{"compound": "Na3MnCPO7", "space_group": "P21/m", "system": "+0.8% uniaxial strain along [010]", "method": "PBEsol", "net magnetic moment [μB/atom]": 0.4}
{"compound": "AuCoIn", "space_group": "P6₃/mmc", "method": "revPBE", "net magnetic moment [μB/atom]": 0.3}
{"compound": "Mn₂GeB", "space_group": "Pmn2₁", "method": "PBEsol", "net magnetic moment [μB/atom]": 0.8}
{"compound": "MgV₂O₄", "space_group": "I4₁/amd", "system": "(001)-plane biaxial strain: +1%", "method": "vdW-DF-cx", "net magnetic moment [μB/atom]": 0.0}
{"compound": "CuCrS2", "space_group": "R3m", "system": "+1% biaxial strain in the (0001) plane", "method": "r²SCAN", "net magnetic moment [μB/atom]": 0.8}
{"compound": "Sr₄TiV₃O₁₂", "space_group": "C2/m", "method": "PBE+U", "net magnetic moment [μB/atom]": 0.1}
{"compound": "LiMnO₂", "space_group": "P2/c", "system": "at 4 gigapascals", "method": "PBE", "net magnetic moment [μB/atom]": 0.0}
{"compound": "rhombohedral Cr₂Se₃", "system": "+2.4% biaxial strain parallel to (0001), zero out-of-plane strain", "method": "WC", "net magnetic moment [μB/atom]": 1.2}
{"compound": "MnCo", "space_group": "Pm3̄m", "method": "PBEsol", "net magnetic moment [μB/atom]": 2.0}
{"compound": "Fe₂Co₃Cu₃", "space_group": "P4mm", "system": "+3.6% biaxial strain parallel to (001), zero out-of-plane strain", "method": "LDA", "net magnetic moment [μB/atom]": 1.3}
{"compound": "PdNi", "space_group": "R3̄m", "method": "WC", "net magnetic moment [μB/atom]": 0.5}
{"compound": "RuCo₃", "space_group": "R3̄m", "method": "PBE", "net magnetic moment [μB/atom]": 1.1}
{"compound": "Ba₂SnRuO₆", "space_group": "Fm3̄m", "method": "PBEsol", "net magnetic moment [μB/atom]": 0.2}
{"compound": "hexagonal AgNiO₂", "space_group": "P6₃/mmc", "method": "AM05", "net magnetic moment [μB/atom]": 0.1}
{"compound": "L10 NiFe", "space_group": "P4/mmm", "method": "PW91", "net magnetic moment [μB/atom]": 1.7, "experimental value": "NiFe (alloy, Fm-3m): saturation moment per atom 1.64 μB (magnetic induction)"}
{"compound": "BiMnO₃", "space_group": "R3", "method": "PBE", "remark": "not the ground state", "net magnetic moment [μB/atom]": 0.2, "experimental value": "BiMnO3 (phase not stated): saturation moment per atom 0.72 μB (polycrystal, bulk)"}
{"compound": "V₂SbAsS₆", "space_group": "Cm", "system": "at the lattice parameters of V₂PAsS₆", "method": "WC", "net magnetic moment [μB/atom]": 0.4}
{"compound": "B2 CuZr", "system": "+1.6% axial strain along [110] at fixed cross-section", "method": "r²SCAN", "remark": "doubtful", "net magnetic moment [μB/atom]": 0.0}
{"compound": "CoRu₃Ni₂Si₃", "space_group": "I4̄m2", "method": "PBEsol", "net magnetic moment [μB/atom]": 0.2}
{"compound": "RhCu", "space_group": "P6̄m2", "system": "(0001)-plane biaxial strain: -1%", "method": "revPBE", "remark": "doubtful", "net magnetic moment [μB/atom]": 0.1}
{"compound": "Fe2Pt3Ni3", "space_group": "Cmmm", "method": "r²SCAN", "net magnetic moment [μB/atom]": 1.3}
{"compound": "Heusler NiRh₂Sn", "method": "rSCAN", "net magnetic moment [μB/atom]": 0.3, "experimental value": "saturation moment per atom 0.15 μB (L2_1 Heusler, 4.2 K, in 66 kOe field)"}
{"compound": "PdNi₉Al₂", "space_group": "P4/mmm", "method": "WC", "net magnetic moment [μB/atom]": 0.2}
{"compound": "VPd₃Ni₂SiGe₂", "space_group": "Pm", "system": "(001)-plane biaxial strain: +2.4%", "method": "revPBE", "net magnetic moment [μB/atom]": 0.2}
{"compound": "PdCrO₂", "space_group": "C2/m", "system": "(001)-plane biaxial strain: +1%", "method": "PBEsol", "net magnetic moment [μB/atom]": 0.0}
{"compound": "CoCu2", "space_group": "I4/mmm", "method": "rSCAN", "net magnetic moment [μB/atom]": 0.6}
{"compound": "Rb₂MnF₆", "space_group": "Fm3̄m", "system": "(111)-plane biaxial strain: +1.6%", "method": "AM05", "net magnetic moment [μB/atom]": 0.3}
{"compound": "FeAlNP", "space_group": "P3m1", "system": "at the lattice parameters of FeAlNAs", "method": "PW91", "net magnetic moment [μB/atom]": 1.0}
{"compound": "Pb2FeNbO6", "space_group": "P4/mmm", "method": "r²SCAN", "net magnetic moment [μB/atom]": 0.5}
{"compound": "K₂LiFeF₆", "space_group": "P3̄m1", "method": "HSEsol", "net magnetic moment [μB/atom]": 0.5}
{"compound": "Cs₆CuZnCl₁₀", "space_group": "I4̄2m", "method": "PBEsol", "net magnetic moment [μB/atom]": 0.1}
{"compound": "PdNi₃", "space_group": "Cmmm", "method": "revTPSS", "net magnetic moment [μB/atom]": 0.6, "experimental value": "Ni0.75Pd0.25 (alloy, Fm-3m): saturation moment per atom 0.59 μB"}